DFT results

## VPd<sub>2</sub>Ag (P4/mmm)
BLYP results
density of states within about 0.2 eV of the Fermi level: 0.946 states/eV per atom
mean Fermi velocity: 3.532 10⁵ m/s

## Cd5SeTe4 (I-4)
HSE06 results
computed band gap: 1.47 eV
experimental value: Cd5SeTe4 (alloy, F-43m): band gap 1.43 eV (photoluminescence)

## BeCd2STe2 (Cm)
PBEsol results
remark: without LO-TO splitting
highest zone-center phonon: 555 cm-1

## wurtzite-derived Zn<sub>2</sub>PN<sub>3</sub>, uniaxially strained by +1% along [100]
PBEsol results
volume: 10.4 Å³/atom

## Rb2CrBr4 (I4/mmm)
PBEsol results
formation energy: -1.40 eV/atom

## In<sub>5</sub>N<sub>2</sub>PAs<sub>2</sub> (R3m)
TASK results
density of states within about 0.2 eV of the Fermi level: 0.087 states/eV per atom

## MnAlF<sub>5</sub> (Immm), under biaxial strain of +1.6% in the (100) plane
HSE06 results
magnetic moment: 0.71 μB/atom

## Hg2Cd2SeTe3 (Fmm2)
MVS results
electron effective mass: 0.12 m_e

## ZnS (P6<sub>3</sub>mc), under biaxial strain of +1% in the (0001) plane
r2SCAN results
computed band gap: 2.60 eV
experimental value: unstrained ZnS (β, F-43m): band gap 3.6 eV (0 K)

## BeTe (P4<sub>2</sub>/mnm)
r2SCAN results
mean electronic relative permittivity: 6.526
long-wavelength refractive index (mean over directions): 2.554
birefringence (extraordinary less ordinary index): -0.050
experimental value: BeTe (F-43m): refractive index 2.65 (at 589 nm); BeTe (zinc blende, F-43m): electronic permittivity 7 (298 K, infrared reflection)

## PF<sub>3</sub> (Ama2)
r2SCAN results
computed smallest direct gap: 6.402 eV

## RuAl<sub>2</sub> (Fddd), uniaxially strained by -0.75% along [010]
MACE-MPA-0 (machine-learned potential) results
remark: without LO-TO splitting
highest zone-center phonon: 378 cm-1

## Ru<sub>3</sub>Zn (P-6m2)
MACE-MPA-0 (machine-learned potential) results
lowest optical phonon at the zone centre (negative if imaginary): 103.6 cm⁻¹

## BaFeRhP<sub>2</sub> (I-4m2)
HSE06 results
elastic constant C33: 131.9 GPa
elastic constant C44: 44.72 GPa
Poisson's ratio (Hill average): 0.240
longitudinal speed of sound in a polycrystal: 5.342 km/s
transverse speed of sound in a polycrystal: 3.126 km/s
elastic Debye temperature: 389.6 K

## LaLuIr<sub>4</sub>B<sub>4</sub>N<sub>2</sub> (Cmmm)
r²SCAN+rVV10 results
remark: doubtful: it includes the strain energy of another functional's geometry
energy of mixing from LaIr2B2N and LuIr2B2N in the I4/mmm structure: 6.937 meV/atom

## Li2MoBr6 (R-3)
TM results
remark: doubtful: it includes the strain energy of another functional's geometry
formation energy: -1.19 eV/atom